Simulation summary

crystal & space group & case & theory & remark & result & experiment \\
\hline
ordered Hf0.75Ti0.25C & No. 139 & - & WC & - & D(E) averaged from about 0.2 eV below to about 0.2 eV above EF 0.144 states/eV per atom & - \\
Sc2RuIr & P4/mmm & - & HSE06 hybrid DFT & - & D(E) averaged from about 0.2 eV below to about 0.2 eV above EF 0.346 states/eV per atom; ⟨vF⟩ 8.231 10⁵ m/s & - \\
Zn3Sn2SeTe4 & No. 166 & - & rVV10 & doubtful & D(E) averaged from about 0.2 eV below to about 0.2 eV above EF 0.245 states/eV per atom & - \\
CaPtGaAl2 & I4mm & - & WC & - & D(E) averaged from about 0.2 eV below to about 0.2 eV above EF 0.409 states/eV per atom & - \\
TiLaMg6 & No. 123 & - & HSE06 hybrid DFT & not the ground state & D(E) averaged from about 0.2 eV below to about 0.2 eV above EF 0.373 states/eV per atom; spin polarization P close to the Fermi level 4.18 %; maximum local spin moment 1.621 μB & - \\
SnZr2 & No. 139 & - & DFT (PBEsol) & - & D(E) averaged from about 0.2 eV below to about 0.2 eV above EF 0.803 states/eV per atom; ⟨vF⟩ 2.874 10⁵ m/s; polycrystalline shear modulus in the Voigt-Reuss-Hill approximation 46.74 GPa; VRH Young's modulus 122.9 GPa; C11 149.6 GPa; C12 117.0 GPa & - \\
InSc2YN & No. 123 & ε_[110] = -0.75%, uniaxial & DFT-LDA & - & D(E) averaged from about 0.2 eV below to about 0.2 eV above EF 0.433 states/eV per atom; energy relative to the unstrained structure 0.797 meV/atom; uniaxial stress (tension positive) -1.782 GPa & - \\
SnSi4Ge2C & No. 6 & (001) biaxial strain, ε∥ = +2%, ε⊥ = 0 & AM05 & - & D(E) averaged from about 0.2 eV below to about 0.2 eV above EF 0.122 states/eV per atom & - \\
Cu2PbSrO2Se2 & No. 156 & - & rVV10 & - & D(E) averaged from about 0.2 eV below to about 0.2 eV above EF 0.838 states/eV per atom; polycrystalline shear modulus in the Voigt-Reuss-Hill approximation 17.15 GPa; VRH Young's modulus 46.99 GPa; C11 89.21 GPa; C12 56.11 GPa; C13 48.20 GPa & - \\
InCuAu4 & No. 12 & with the lattice vectors of Au4AgIn & DFT-LDA & - & D(E) averaged from about 0.2 eV below to about 0.2 eV above EF 0.319 states/eV per atom & - \\
In2B3P5 & No. 44 & - & DFT (PBEsol) & - & D(E) averaged from about 0.2 eV below to about 0.2 eV above EF 0.120 states/eV per atom; polycrystalline shear modulus in the Voigt-Reuss-Hill approximation 56.50 GPa; VRH Young's modulus 142.1 GPa; Poisson's ratio (Hill) 0.257; polycrystalline P-wave velocity 6.258 km s⁻¹; vt (polycrystal) 3.577 km s⁻¹ & - \\
AlInCu2Ag2Ti2 & No. 115 & - & HSE06 hybrid DFT & - & D(E) averaged from about 0.2 eV below to about 0.2 eV above EF 0.378 states/eV per atom & - \\
Al2CuTi3 & No. 10 & - & HLE17 & - & D(E) averaged from about 0.2 eV below to about 0.2 eV above EF 1.095 states/eV per atom & - \\
NiAs-type niobium monosulfide & - & +1.5% (10-10) biaxial strain & LAK & - & D(E) averaged from about 0.2 eV below to about 0.2 eV above EF 0.699 states/eV per atom; ⟨vF⟩ 5.195 10⁵ m/s; energy relative to the unstrained structure 5.789 meV/atom; avg. in-plane stress (+ = tension) 3.772 GPa & - \\
Al2ZnY3 & No. 123 & - & optPBE-vdW & - & D(E) averaged from about 0.2 eV below to about 0.2 eV above EF 0.543 states/eV per atom & - \\
SnGaZn2Pd4 & No. 123 & - & HSE06 hybrid DFT & - & D(E) averaged from about 0.2 eV below to about 0.2 eV above EF 0.307 states/eV per atom & - \\
InNi2PdCo & No. 156 & - & DFT (PBEsol) & - & D(E) averaged from about 0.2 eV below to about 0.2 eV above EF 1.117 states/eV per atom; spin polarization P close to the Fermi level -66.52 %; polycrystalline shear modulus in the Voigt-Reuss-Hill approximation 37.37 GPa; VRH Young's modulus 103.6 GPa; C11 210.8 GPa; C12 155.1 GPa & - \\
AlGa4N2Sb3 & No. 160 & - & AM05 & - & D(E) averaged from about 0.2 eV below to about 0.2 eV above EF 0.246 states/eV per atom & - \\
Co4RhHf & No. 216 & with the lattice vectors of NbRhCo4 & r2SCAN+rVV10 & - & D(E) averaged from about 0.2 eV below to about 0.2 eV above EF 0.852 states/eV per atom; spin polarization P close to the Fermi level -55.87 %; maximum local spin moment 1.792 μB & - \\
ZnAuNiY & No. 160 & - & DFT-LDA & - & D(E) averaged from about 0.2 eV below to about 0.2 eV above EF 0.563 states/eV per atom; ⟨vF⟩ 5.274 10⁵ m/s & - \\
PbMo3 & No. 223 & - & HSE12s & - & D(E) averaged from about 0.2 eV below to about 0.2 eV above EF 0.469 states/eV per atom & - \\
CuTi3 & No. 123 & - & DFT (PBEsol) & - & D(E) averaged from about 0.2 eV below to about 0.2 eV above EF 0.890 states/eV per atom; polycrystalline shear modulus in the Voigt-Reuss-Hill approximation 54.80 GPa; VRH Young's modulus 143.9 GPa; C11 204.2 GPa; C12 65.96 GPa; C13 111.0 GPa & - \\
AlB2-type CrB2 & P6/mmm & +0.75% biaxial strain in the (11-20) plane & SOGGA & - & D(E) averaged from about 0.2 eV below to about 0.2 eV above EF 0.866 states/eV per atom; ⟨vF⟩ 2.727 10⁵ m/s; spin polarization P close to the Fermi level 54.67 %; maximum local spin moment 0.501 μB; energy relative to the unstrained structure 1.297 meV/atom; avg. in-plane stress (+ = tension) 3.838 GPa & unstrained CrB2 (hexagonal C32 (AlB2-type), P6/mmm): ordered moment = 0.5 μB (single crystal, for Cr, neutron scattering) \\
AgSrO2 & No. 123 & uniaxial ε_[001] = +1.6%, ε⊥ = 0 & r2SCAN+D4 & - & D(E) averaged from about 0.2 eV below to about 0.2 eV above EF 0.150 states/eV per atom; energy relative to the unstrained structure 1.656 meV/atom; uniaxial stress (tension positive) 2.220 GPa & - \\